According to GGA-PBE, L21 Pd2HfGa has an atomic volume of 16.6 Å³ per atom.
At the revPBE level, orthorhombic perovskite SrPbO3 shows an atomic volume of 15.7 Å³ per atom. As measured, SrPbO3 (Pnma) has a volume of 14.54 Å³/atom (diffraction).
According to RPBE, orthorhombic Bi2I4O13 in #19 (remark: it relaxed far from the starting structure) has an atomic volume of 20.2 Å³ per atom. As measured, it has a volume of 15.62 Å³/atom (163 K, diffraction).
At the RPBE level, Ba2GdNbO6 in I4/m shows an atomic volume of 16.1 Å³ per atom. Experiment gives Ba2GdNbO6 (I4/m) a volume of 15.33 Å³/atom (diffraction).
According to optB86b-vdW, Ta5Ge3 in I4/mcm has an atomic volume of 16.5 Å³ per atom.
At the HSE level, WOCl4 in I4 shows an atomic volume of 29.9 Å³ per atom. When it is measured, the volume is 23.94 Å³/atom (diffraction).
According to revPBE+D3, monoclinic Tl2Hg3Se4 in #15 has an atomic volume of 27.1 Å³ per atom. In experiments on it, the volume is 27.26 Å³/atom (293 K, diffraction).
According to MACE-MPA-0 (a learned potential that was trained on PBE), at its own relaxed structure and not DFT's, rock-salt NbC has an atomic volume of 11.4 Å³ per atom. In the lab, it shows a volume of 11.16 Å³/atom (diffraction).